Simulation summary

Q: What does DFT-PBEsol give for ordered Al0.5InGa0.5S3 (R3, rhombohedral)?
A: The V/N is 19.6 Å3/atom.

Task: estimate the PBE+D3(BJ) result for cuprite dicopper oxide.
Answer: V/N 13.0 Å3/atom
Experiment gives it a volume of 12.97 Å³/atom (diffraction).

Q: What does GFN1-xTB (tight binding) give for hcp elemental silver (P63/mmc, hexagonal)?
A: The V/N is 18.9 Å3/atom.
When it is measured, the volume is 17.81 Å³/atom (diffraction).

Q: What does DFT-PBEsol give for CdMg5Se6 (P3m1, trigonal)?
A: The V/N is 26.5 Å3/atom.